According to HSE06, TaIr2Co [Amm2] has a V/N of 13.8 Å³ per atom. According to LDA, VSTe [P2/m] (remark: doubtful) has a V/N of 19.6 Å³ per atom. At the PET-OMat-S (machine-learned potential) level, Sc2Cu2Al [Immm] shows a V/N of 17.3 Å³ per atom. At the MACE-MPA-0 (machine-learned potential) level, AlGa [Amm2] shows a V/N of 18.1 Å³ per atom. According to PBEsol, Sr2Mn4Si3Ge [Amm2] (at 4 GPa) has a V/N of 16.5 Å³ per atom. According to HSE06, LiZnGe [P63/mmc] has a V/N of 16.5 Å³ per atom. As measured, LiZnGe (P-6m2) has a volume of 16.49 Å³/atom (diffraction). At the WC level, tungsten(IV) oxide [I41/amd] shows a V/N of 10.7 Å³ per atom. Measurements on WO2 (P21/c) find a volume of 11.09 Å³/atom (diffraction). At the HSE06 level, Sr2NbO4 [I4/mmm] shows a V/N of 14.4 Å³ per atom. According to PET-OMAD-S+D3(BJ) (machine-learned potential), C7H11NO4 [P21] has a V/N of 7.8 Å³ per atom. In the lab, it shows a volume of 8.09 Å³/atom (100 K, diffraction). According to vdW-DF-cx, AgCu [R-3m] (-1.5% uniaxial strain along [0001]) has a V/N of 14.2 Å³ per atom. According to PBEsol, Sn2GeSi5 [P1] has a V/N of 23.7 Å³ per atom. At the mBEEF level, Ba2MgZnAs4 [I-4m2] shows a V/N of 25.9 Å³ per atom. According to PBEsol, ZnRuPd6 [P4/mmm] has a V/N of 14.3 Å³ per atom. According to BLYP, rock-salt indium monoarsenide [Fm-3m] (at 1 GPa) has a V/N of 25.5 Å³ per atom. As measured, InAs (F-43m) at ambient pressure has a volume of 27.79 Å³/atom (diffraction). According to PBEsol, LaFeCN [P4/nmm] has a V/N of 11.9 Å³ per atom. According to r²SCAN, SnZrGe2O8 [P-42m] has a V/N of 10.7 Å³ per atom. According to r2SCAN+rVV10, Co2Ag3Al3 [P4/mmm] (at 2.5 GPa) (remark: doubtful) has a V/N of 14.0 Å³ per atom. According to r²SCAN, SnBi2O6 [P-31m] (at 7.5 GPa) has a V/N of 13.2 Å³ per atom. According to rVV10, C16H6Cl2N4 [P21/c] (at 1 GPa) has a V/N of 10.5 Å³ per atom. When C16H6Cl2N4 (P21/c) at ambient pressure is measured, the volume is 11.69 Å³/atom (296 K, diffraction). At the PBEsol level, Ag3Cu3Pt [Cmcm] (+1% biaxial strain in the (100) plane) shows a V/N of 14.3 Å³ per atom. According to PBEsol, HfMnIr [Imma] has a V/N of 15.2 Å³ per atom. At the LDA level, FeNiAl2 [P4/mmm] shows a V/N of 11.3 Å³ per atom. According to optPBE-vdW, palladium diselenide [P21/c] (-1% biaxial strain in the (010) plane) has a V/N of 23.0 Å³ per atom. Measurements on unstrained PdSe2 (Pbca) find a volume of 21.20 Å³/atom (diffraction). According to PET-MAD-S 1.6 (machine-learned potential), Pt6GaSn [Fm-3m] (at 9 GPa) has a V/N of 15.0 Å³ per atom. According to PET-MAD-S 1.6 (machine-learned potential), RbKPb2Bi2 [P3m1] has a V/N of 41.3 Å³ per atom. At the PBEsol level, Pb4SnSe3Te2 [I4mm] shows a V/N of 30.1 Å³ per atom. According to PET-MAD-S 1.6 (machine-learned potential), Cs2GeCl5Br [I4mm] has a V/N of 31.4 Å³ per atom. At the PET-MAD-S 1.6 (machine-learned potential) level, MgV2S4 [Imm2] (at 4 GPa) shows a V/N of 16.1 Å³ per atom. At the PBEsol level, SmInTe2 [R-3m] shows a V/N of 32.5 Å³ per atom. At the r2SCAN+D3(BJ) level, Al2SeS [R3m] shows a V/N of 23.2 Å³ per atom. At the HSE06 level, Ta2Ga [I4/mmm] shows a V/N of 17.0 Å³ per atom. According to r²SCAN, NbWGe2Si2 [C2/m] has a V/N of 14.8 Å³ per atom.